When Mg5B3O9F (space group Cm) is calculated with r²SCAN, the density is 3.020 g/cm³, the mean distance to the nearest neighbour is 1.583 Å, the lattice constant a is 7.473 Å, the lattice constant b is 15.48 Å, the lattice constant c is 3.051 Å and the β of the conventional cell is 99.14 °. In experiments on Mg5B3O9F (Pna21), the density is 3.12 g/cm³.

We ran RPA@r2SCAN on ordered TiRhGa0.5Al0.5 (space group P-6m2) and found that its energy of formation is -0.8 eV per atom.

We ran rVV10 on CBrN (space group R3m) and found that its computed band gap is 4.8 eV.

When Zr2SOH2Br2 (space group Pm) ([100]–[010] shear strain: +3.6%) is calculated with DD-r2SCANH, the computed band gap is 3.6 eV.

When Mo3Ag (space group Pm-3n) is calculated with PBEsol, the energy of formation is 0.4 eV per atom.

We ran r²SCAN on Rh10SnGe5 (space group Pm) (-3% biaxial strain in the (001) plane) and found that its lattice constant a is 5.370 Å, its lattice constant b is 3.874 Å, its lattice constant c is 10.90 Å, its density is 11.07 g/cm³, its mean distance to the nearest neighbour is 2.452 Å and its shortest distance from Sn to its first shell of neighbours is 2.565 Å.

We ran mBJ on Na4GaCl5 (space group C2/m) (+2% biaxial strain parallel to (001)) and found that its computed smallest direct gap is 4.622 eV.

We ran LDA on KLaZrSnO6 (space group I-4) (-2% biaxial strain parallel to (110)) and found that its computed smallest direct gap is 3.876 eV.

When Ga4SbP3 (space group P63mc) is calculated with r²SCAN, the lattice constant a is 7.920 Å, the lattice constant c is 6.531 Å, the density is 4.620 g/cm³ and the mean distance to the nearest neighbour is 2.402 Å.

When Ga7P3As3Sb (space group Imm2) is calculated with r²SCAN, the volume is 22 Å³ per atom.

When MgNa2SnS4 (space group I-4) is calculated with HSE06 (remark: doubtful: it relaxed to a cell whose proportions differ from the given one's by over 8%), the energy of formation is -1.1 eV per atom.

We ran WC on KSrCO3F (space group P-6m2) (-2% biaxial strain parallel to (0001)) and found that its volume is 15 Å³ per atom. Experimentally, unstrained KSrCO3F (P-6m2) has a volume of 16.07 Å³/atom (293 K, diffraction).

We ran EAM (force field) on Au3Cu (space group Pmmn) and found that its elastic Debye temperature is 133.1 K.

When Ba2PrRuO6 (space group P4/mmm) (+4.5% [100] uniaxial strain) is calculated with MACE-MPA-0 (machine-learned potential), the energy relative to the unstrained cell is 14.55 meV/atom and the uniaxial stress, positive in tension is 6.455 GPa.

When hexagonal close-packed Mg (+3% biaxial strain parallel to (0001)) is calculated with LDA (remark: doubtful: the k-mesh, or the interpolation on it, may be too coarse), the volume is 23 Å³ per atom. In the lab, unstrained Mg (P63/mmc) shows a volume of 23.79 Å³/atom (diffraction).

When COS (space group R3m) (at 3 GPa) is calculated with PET-OMat-S+D3(BJ) (machine-learned potential) (remark: without LO-TO splitting), the top optical phonon is 2028 cm⁻¹. In the lab, COS (R3m) shows a highest zone-centre phonon of 2004 cm⁻¹ (film, 65 K, infrared transmission at normal incidence).